Computed values

Calculations on Sr2GaSn [Amm2] with DFT-r2SCAN yield a heat of formation of -0.68 eV/atom. Calculations on CdZn3S4 [P-43m] with GW (G₀W₀@r²SCAN) yield a theoretical band gap Eg of 3.21 eV. When Cd0.25Zn0.75S (alloy, P63mc) is measured, the band gap is 3.2 eV (film, optical absorption). Calculations on SrPt4Ga2 [P42/mnm] with DFT-r2SCAN yield a bare Drude plasma energy of 4.94 eV, a minimum unscreened plasma energy over polarizations of 3.71 eV, a lowest-energy plasmon of 13.41 eV, a solar absorptance of an opaque sample of 42 %, a daylight transmittance of a 10 nm film of 21 % and a spectral width of the indefinite-permittivity range of 0.00 eV. Calculations on MgCdSe2 [P3m1] with r²SCAN+rVV10 yield an in-plane electron effective mass m*ab of 0.16 m_0 and an electron effective mass along c of 0.17 m_0. Calculations on AgHfO(AsO4) [C2/c] with DFT-r2SCAN yield a bandgap pressure coefficient αP of -30.9 meV/GPa, a theoretical change in band gap per unit volumetric strain of 2.25 eV, a theoretical aV (lowest direct gap) of 2.25 eV and a K of 72.9 GPa. With r²SCAN+rVV10, we obtain for TlSr2AcS4 [P2/m] a distance to the convex hull of 73 meV atom⁻¹, an E_coh of 4.86 eV/atom, a D_calc of 5.33 g/cm^3 and an energy of formation including the spin-orbit interaction of -2.040 eV/atom. With DFT-r2SCAN, we obtain for Ti2Zn3Ga3 [Pmmm] a mean Bader effective charge QB of Ti of 1.21 e, a mean Bader effective charge QB of Zn of -0.31 e and a mean Bader effective charge QB of Ga of -0.50 e. With DFT-r2SCAN, we obtain for MgCr2Se4 [Fd-3m] a saturation magnetization of 0.45 T. Calculations on VOCl [Pmmn] with r²SCAN+U+rVV10 shifted to the HSE06 gap yield an E_onset (direct absorption, α = 1/μm) of 3.26 eV, a theoretical absorption threshold measured from the band-gap energy of 0.23 eV, an E_onset (direct absorption, α = 10/μm) of 4.98 eV, a direct optical absorption coefficient α at λ = 589 nm of 0.00 per μm and an ideal PCE at 0.5 μm absorber thickness (direct transitions only) of 2.4 %. Calculations on Ti5CoPd4 [Pmm2] with DFT-r2SCAN yield a 44 component of the elastic stiffness tensor in Voigt notation of 73.1 GPa, a 55 component of the elastic stiffness tensor in Voigt notation of 77.8 GPa and a 66 component of the elastic stiffness tensor in Voigt notation of 32.8 GPa. Calculations on CrRuIrGa [F-43m] with DFT-r2SCAN yield a shortest Cr–Ir distance of 2.60 Å, a shortest Cr–Ru distance of 2.60 Å and a shortest Ru–Ga distance of 2.60 Å. Calculations on Sc2CBr2 [R-3m] with r²SCAN+rVV10 shifted to the HSE06 gap yield an index of refraction at 589 nm for light polarized perpendicular to the c-axis of 3.97 and a refractive index nc at 589 nm of 2.78.